DFT results

Crystal & Space group & Case & Method & Remark & Result & lab value \\
\hline
CsPbBr3 (caesium lead bromide) & I4/mcm & - & r²SCAN-L & - & mean atomic volume 40.3 Å^3/atom & CsPbBr3 (Pnma): volume = 39.83 Å³/atom (diffraction) \\
Li2Al2GeO6 & C2/m & - & optB88-vdW & doubtful: it includes the strain energy of another functional's geometry & formation energy -2.75 eV atom⁻¹ & - \\
CH3Cl & P2_1/c & - & SOGGA11 & doubtful: it includes the strain energy of another functional's geometry & formation energy -0.15 eV atom⁻¹ & - \\
HfRuRhIn & P-43m & +3% biaxial strain in the (111) plane & GAM & - & mean atomic volume 17.8 Å^3/atom & - \\
Sn7Ga2O6 & C2/m & - & DFT-r2SCAN & - & DOS within ~0.4 eV of E_F 0.209 states/eV per atom & - \\
CuZrP2 & P4/nmm & - & DFT-HSE06 & - & incompressibility 141 GPa & - \\
K2SnHfSe4 & Cmmm & P2/m atomic arrangement with 62% mixed pairs & B1WC & doubtful: it includes the strain energy of another functional's geometry & energy difference ΔE with respect to the P2/m arrangement having 46% dissimilar-atom pairs 278.5 meV atom⁻¹ & - \\
TmCuGe & P6_3mc & -2.4% uniaxial deformation along [11-20] & SevenNet-0 (machine-learned potential) & - & mean atomic volume 18.3 Å^3/atom & - \\
Sc3RhCo2 & I4/mmm & - & DFT-r2SCAN & - & lattice constant a 4.489 angstrom; c-axis length 19.05 angstrom; mass per unit volume 6.154 g/cm3; average distance from each atom to its closest neighbor 2.742 angstrom; smallest first-neighbour distance of cobalt 2.732 angstrom; distance from Co to its farthest first-shell neighbor 2.760 angstrom & - \\
Y2Cr2C3 & C2/m & (001) biaxial strain, ε = -1% & DFT-HSE06 & - & mean atomic volume 13.0 Å^3/atom & - \\
Ru3Si2B2 & Cmmm & - & PET-MAD-S 1.6 (machine-learned potential) & - & incompressibility 249 GPa & - \\
TaCoTe2 & P2_1/c & external pressure of 1.5 GPa & r²SCAN+D3(BJ) & - & distance from Co to its farthest first-shell neighbor 2.890 angstrom; volumetric strain -3.460 % & - \\